formula & symmetry & system & method & E$_f$ [eV/atom] & lab value \\
\hline
GaMg$_2$Li & Fm$\bar{3}$m & - & PBE & -0.18 & - \\
HgBaTe$_2$ & Pmc2$_1$ & - & r²SCAN+rVV10 & -1.14 & - \\
NbLi$_4$S$_2$Cl$_3$ & P$\bar{6}$m2 & - & HSE06+D3 & -1.86 & - \\
Bi$_3$CoHf$_5$ & P6$_3$/mcm & - & r2SCAN & -0.20 & - \\
AlLa$_2$Ge$_2$ & Immm & - & PBEsol & -0.74 & - \\
Mg2Cd3Pb4 & Cmme & - & r2SCAN & -0.02 & - \\
PbNaRbSe$_2$ & I$\bar{4}$m2 & - & r²SCAN+rVV10 & -0.94 & - \\
Na$_2$HF & Pnma & - & PBE & -1.42 & - \\
SnCo$_4$Mn$_2$Sb & P4/mmm & - & r2SCAN & -0.16 & - \\
PdNa$_2$Sb$_2$ & Cmcm & - & r²SCAN+rVV10 & -0.45 & - \\
NiLa$_2$LiO$_5$ & Cmcm & - & r2SCAN & -2.65 & - \\
BaTiO3 & Cmc21 & - & r2SCAN & -3.41 & BaTiO3 (P4mm): formation enthalpy = -1659.8 kJ/mol (298 K) \\
Mo$_2$GaCsO$_8$ & P$\bar{3}$ & - & r2SCAN & -2.18 & - \\
Li4Mn2ZnGeAs2 & Imm2 & - & r2SCAN & -0.49 & - \\
Ni$_2$BaSiP$_3$ & P4$_2$/mmc & - & r2SCAN & -0.68 & - \\
W$_2$Ba$_3$O$_9$ & R$\bar{3}$c & - & r²SCAN+rVV10 & -2.98 & - \\
Bi2ZnTiO6 & Pm & - & r²SCAN+rVV10 & -2.02 & - \\
Sc2Mn3Al4 & I4/mmm & - & r2SCAN & -0.33 & - \\
RhLaO$_3$ & Pnma & - & r2SCAN & -2.39 & - \\
ZnNdCsSe$_3$ & Cmcm & - & PBE & -1.41 & - \\
Ni$_4$Fe$_2$KSe$_2$ & P4/mmm & - & PBE & -0.31 & - \\
SnPd$_3$Ca$_{16}$O$_{24}$ & P2/m & - & r2SCAN & -2.54 & - \\
FeRbO$_2$ & Ima2 & - & r²SCAN+U+rVV10 & -1.77 & - \\
Pt$_2$MgU & Fm$\bar{3}$m & no spin & r2SCAN & -0.65 & - \\
CrFeSr$_2$O$_5$ & Ima2 & - & r²SCAN+U & -2.58 & - \\
Al$_2$MgH$_8$ & P1 & - & vdW-DF-cx & -0.01 & Al2MgH8 (P-3m1): formation enthalpy = -70.6 kJ/mol, or -0.06652 eV/atom (powder, 298.15 K, calorimetry) \\
FeGdC$_2$ & Amm2 & - & r2SCAN & -0.24 & - \\
InBiBa$_2$Se$_5$ & Cmc2$_1$ & - & r2SCAN & -1.45 & - \\
PdTl$_2$Se$_2$ & Pbam & - & r²SCAN+rVV10 & -0.43 & - \\
ordered Hf$_{0.5}$Zr$_{0.5}$O$_2$ & P2$_1$ & - & r2SCAN & -3.77 & - \\
ZnTh2HfP2N8 & P1 & - & r2SCAN & -1.18 & - \\
SrFe2As2 & I4/mmm & - & r2SCAN & -0.64 & - \\